Calculated properties

MACE-MPA-0 (machine-learned potential) predicts that LiCaZn2 in F-43m has a Voigt–Reuss–Hill shear modulus of 7.36 GPa, a Hill Young's modulus E_H of 20.76 GPa, a stiffness matrix element C11 of 54.69 GPa, a stiffness matrix element C12 of 30.03 GPa, a stiffness matrix element C44 of 5.14 GPa and a Voigt-Reuss-Hill Poisson ratio ν_VRH of 0.410. PET-OMAD-S+D3(BJ) (machine-learned potential) gives In3SbPAs in P3m1 a Voigt–Reuss–Hill shear modulus of 21.87 GPa, a Hill Young's modulus E_H of 57.96 GPa, a stiffness matrix element C11 of 87.45 GPa, a stiffness matrix element C12 of 38.86 GPa, a stiffness matrix element C13 of 35.39 GPa and a stiffness matrix element C33 of 103.5 GPa. SevenNet-l3i5 (machine-learned potential) gives Cu2CdTiSe4 in I-42m a Voigt–Reuss–Hill shear modulus of 14.23 GPa, a Hill Young's modulus E_H of 39.36 GPa, a stiffness matrix element C11 of 68.24 GPa, a stiffness matrix element C12 of 51.30 GPa, a stiffness matrix element C13 of 49.35 GPa and a stiffness matrix element C33 of 68.27 GPa. EAM (force field) gives Fe5Co3Pt2 in R-3m a Voigt–Reuss–Hill shear modulus of 78.06 GPa, a Hill Young's modulus E_H of 210.1 GPa, a stiffness matrix element C11 of 370.7 GPa, a stiffness matrix element C12 of 172.3 GPa, a stiffness matrix element C13 of 139.9 GPa and a stiffness matrix element C33 of 397.6 GPa. DFT (r2SCAN) predicts that cubic BaPbO3 has a Voigt–Reuss–Hill shear modulus of 70.86 GPa, a Hill Young's modulus E_H of 177.7 GPa, a stiffness matrix element C11 of 234.2 GPa, a stiffness matrix element C12 of 63.17 GPa, a stiffness matrix element C44 of 62.48 GPa and a Voigt-Reuss-Hill Poisson ratio ν_VRH of 0.254. DFT (PBEsol) predicts that Ge2N2O in Cmc2_1 has a Voigt–Reuss–Hill shear modulus of 60.60 GPa and a Hill Young's modulus E_H of 145.1 GPa. PET-MAD-S 1.6 (machine-learned potential) gives ordered Hf0.25Zr0.75N in P4/mmm a Voigt–Reuss–Hill shear modulus of 132.1 GPa, a Hill Young's modulus E_H of 328.1 GPa, a stiffness matrix element C11 of 377.8 GPa, a stiffness matrix element C12 of 183.8 GPa, a stiffness matrix element C13 of 74.43 GPa and a stiffness matrix element C33 of 484.2 GPa. In the lab, Ge (Fd-3m) shows a shear modulus of 54.8 GPa, a Young's modulus of 132 GPa, a C44 of 67.1 GPa (at room temperature, by ultrasonic waves, on a single crystal), a transverse speed of sound of 3.1 km/s (293 K) and a Debye temperature of 360 K (3-layer polytype, calorimetric, fitted where Cm = half of 3R). RPBE predicts that diamond-cubic Ge has a Voigt–Reuss–Hill shear modulus of 39.75 GPa, a Hill Young's modulus E_H of 97.67 GPa, a stiffness matrix element C44 of 48.70 GPa, a polycrystalline transverse sound velocity of 2.895 km s⁻¹ and a Debye temperature (elastic) of 324.6 K. MACE-MPA-0 (machine-learned potential) predicts that Mn2Fe3CoNi4 in P4mm has a Voigt–Reuss–Hill shear modulus of 76.53 GPa, a Hill Young's modulus E_H of 192.1 GPa, a stiffness matrix element C11 of 234.5 GPa, a stiffness matrix element C12 of 14.87 GPa, a stiffness matrix element C13 of 120.6 GPa and a stiffness matrix element C33 of 250.0 GPa. GFN1-xTB (tight binding) gives ordered Sn0.5Ge0.5 in P6_3mc a Voigt–Reuss–Hill shear modulus of 23.98 GPa, a Hill Young's modulus E_H of 64.05 GPa, a stiffness matrix element C11 of 99.28 GPa, a stiffness matrix element C12 of 50.73 GPa, a stiffness matrix element C13 of 42.09 GPa and a stiffness matrix element C33 of 116.8 GPa. MACE-MPA-0 (machine-learned potential) gives ZrCrCu6 in Pmm2 a Voigt–Reuss–Hill shear modulus of 41.18 GPa and a Hill Young's modulus E_H of 111.8 GPa. MACE-MPA-0 (machine-learned potential) gives CdHg2Se3 in C222 a Voigt–Reuss–Hill shear modulus of 12.92 GPa and a Hill Young's modulus E_H of 34.90 GPa.